First-principles data

At the r²SCAN level, ScTa2C3 (#71) shows a cell volume per atom of 11.4 Å³ per atom.

According to r²SCAN, K11Pt4(HSO3)4(SO3)4Br2Cl7 (#1) has a cell volume per atom of 19.1 Å³ per atom.

According to r²SCAN+rVV10, Rh3In2Al (#65) has a cell volume per atom of 15.3 Å³ per atom.

At the r²SCAN+rVV10 level, Rb2Zn2SbAs (#59) shows a cell volume per atom of 30.4 Å³ per atom.

At the r²SCAN level, La2WO6 (#15) shows a cell volume per atom of 15.0 Å³ per atom. In the lab, La2WO6 (Pmn21) shows a volume of 15.04 Å³/atom (298 K, diffraction).

At the r²SCAN level, CsCu5AuP2 (#156) shows a cell volume per atom of 17.5 Å³ per atom.

At the r²SCAN level, TbRu2P2 (I4/mmm) shows a cell volume per atom of 15.6 Å³ per atom.

According to r²SCAN+rVV10, GaVI3 (R3c) has a cell volume per atom of 33.5 Å³ per atom.

According to r²SCAN+rVV10, Sr2BiInO6 (#14) has a cell volume per atom of 14.1 Å³ per atom.

According to r²SCAN+rVV10, CsAuTeSe2 (#12) has a cell volume per atom of 33.3 Å³ per atom.

According to r²SCAN+rVV10, CsIr4Al3Ge (#129) has a cell volume per atom of 17.8 Å³ per atom.

At the r²SCAN+rVV10 level, In2SbAs (I-42d) shows a cell volume per atom of 31.2 Å³ per atom.

According to r²SCAN, GeSi3 (R-3m) has a cell volume per atom of 20.7 Å³ per atom.

According to r²SCAN, ThB2C (#166) has a cell volume per atom of 12.4 Å³ per atom.

At the r²SCAN level, Hf4GaPb2N2 (#187) shows a cell volume per atom of 19.1 Å³ per atom.

At the HSE level, MgZn5O6 (P63cm) shows a cell volume per atom of 11.9 Å³ per atom.

At the r²SCAN level, SrSc3InO2 (#129) shows a cell volume per atom of 19.2 Å³ per atom.

According to r²SCAN+rVV10, Hg4ZnTe5 (#160) has a cell volume per atom of 33.4 Å³ per atom.

At the r²SCAN level, Ba3PON3 (#198) shows a cell volume per atom of 18.2 Å³ per atom.

According to r²SCAN+U, CrWO4 (#14) has a cell volume per atom of 10.7 Å³ per atom.

At the r²SCAN+rVV10 level, AgCuAl2Te4 (#82) shows a cell volume per atom of 28.6 Å³ per atom.

At the r²SCAN+rVV10 level, Sr2GaAl (#38) shows a cell volume per atom of 32.1 Å³ per atom.

At the r²SCAN level, Zn3Re4O17 (#164) shows a cell volume per atom of 19.0 Å³ per atom.

At the r²SCAN level, Zr9Ga2C6 (#12) shows a cell volume per atom of 16.3 Å³ per atom.

According to r²SCAN, Al2TaMo2N6 (#63) has a cell volume per atom of 9.9 Å³ per atom.

According to r²SCAN+rVV10, Ta4Nb3Te14 (#12) has a cell volume per atom of 26.7 Å³ per atom.

According to GGA-PBEsol, Ni3Al2Si (#164) has a cell volume per atom of 11.4 Å³ per atom.

According to r²SCAN, TiCo6Al (#225) has a cell volume per atom of 11.5 Å³ per atom.

According to r²SCAN, ZnBe3Te4 (#31) has a cell volume per atom of 24.0 Å³ per atom.

According to r²SCAN+rVV10, HgAl2SiSe4S2 (#81) has a cell volume per atom of 24.2 Å³ per atom.

At the r²SCAN level, Mg2ZnAs2 (#156) shows a cell volume per atom of 19.9 Å³ per atom.

At the r²SCAN level, LaPd6Ag (#123) shows a cell volume per atom of 17.0 Å³ per atom.